DFT results

Q: What does DFT (PBE) give for Li2MgSb2O7 in I4/mmm, tetragonal?
A: The theoretical density is 4.604 g/cm³, the average nearest-neighbour interatomic distance is 2.036 Å, the lattice constant a is 3.925 Å, the c is 18.43 Å and the average distance from the Sb site to its 6 nearest neighbors is 1.982 Å.

In experiments on HfSe2 (P-3m1) at ambient pressure, the density is 7.46 g/cm³.
Q: What does PBE+D3(BJ) give for HfSe2 in Pa-3, cubic (at 2 GPa)?
A: The theoretical density is 8.155 g/cm³, the average nearest-neighbour interatomic distance is 2.661 Å and the shortest Hf nearest-neighbor distance is 2.661 Å.

Q: What does DFT-LDA give for V2TaNbO8 in Pm (spins alternating (010) planes)?
A: The theoretical density is 6.622 g/cm³ and the average nearest-neighbour interatomic distance is 1.931 Å.

When Ni (P63/mmc) is measured, a = 2.495, c = 4.048 Å (hcp, 298 K). When Ni (cubic, Fm-3m) is measured, the density is 8.9 g/cm³ (293 K).
Q: What does DFT (r2SCAN) give for hcp Ni in P6_3/mmc, hexagonal?
A: The theoretical density is 9.259 g/cm³, the average nearest-neighbour interatomic distance is 2.442 Å, the lattice constant a is 2.442 Å, the c is 4.076 Å and the average distance from the Ni site to its 12 nearest neighbors is 2.460 Å.

Task: estimate the DFT (r2SCAN) result for Sn3In2O6 in I4/mmm, tetragonal.
Answer: theoretical density 6.608 g/cm³, average nearest-neighbour interatomic distance 2.143 Å, lattice constant a 4.107 Å, c 20.31 Å and mean first-shell distance ⟨R⟩ for the Sn site 2.507 Å

Q: What does DFT (PBE) give for Al7P4As3 in R3m, rhombohedral (ordered R3m structure with 29% unlike-atom pairs)?
A: The theoretical density is 2.902 g/cm³, the average nearest-neighbour interatomic distance is 2.407 Å, the lattice constant a is 3.960 Å and the c is 67.92 Å.

In the lab, GaAs (F-43m) shows a density of 5.3 g/cm³ (cubic, single crystal) and a = 5.63 Å (zinc blende).
Task: estimate the DFT (PBEsol) result for ZB GaAs.
Answer: theoretical density 5.288 g/cm³, average nearest-neighbour interatomic distance 2.453 Å, lattice constant a 5.664 Å and average distance from the As site to its 4 nearest neighbors 2.453 Å

Task: estimate the DFT (r2SCAN) result for In2GaAlAs4 in P-4m2, tetragonal.
Answer: theoretical density 5.094 g/cm³, average nearest-neighbour interatomic distance 2.515 Å, lattice constant a 4.158 Å, c 11.80 Å and average distance from the As site to its 4 nearest neighbors 2.551 Å

Task: estimate the DFT (PBEsol) result for SbTe4 in P4/mcc, tetragonal.
Answer: theoretical density 6.760 g/cm³, average nearest-neighbour interatomic distance 2.932 Å, lattice constant a 6.362 Å, c 7.672 Å and average distance from the Sb site to its 8 nearest neighbors 3.194 Å

When NbS2 (P-3m1) is measured, a = 3.42, c = 5.938 Å (film, 293 K, synchrotron powder XRD). When NbS2 (phase not stated) is measured, the density is 4.4 g/cm³.
Task: estimate the PBE+D3(BJ) result for 1T-NbS2.
Answer: theoretical density 4.759 g/cm³, average nearest-neighbour interatomic distance 2.469 Å, lattice constant a 3.322 Å, c 5.734 Å and average distance from the Nb site to its 6 nearest neighbors 2.469 Å

Task: estimate the DFT (PBE) result for ordered Ta0.5Nb0.5C in Ama2, orthorhombic.
Answer: theoretical density 10.66 g/cm³, average nearest-neighbour interatomic distance 2.270 Å, lattice constant a 5.747 Å, b 6.106 Å and c 10.57 Å

As measured, Na2O (Fm-3m) has a density of 2.395 g/cm³.
Q: What does DFT-LDA give for Na2O in Pn-3m, cubic?
A: The theoretical density is 1.735 g/cm³, the average nearest-neighbour interatomic distance is 2.128 Å, the lattice constant a is 4.913 Å and the average distance from the Na site to its 2 nearest neighbors is 2.128 Å.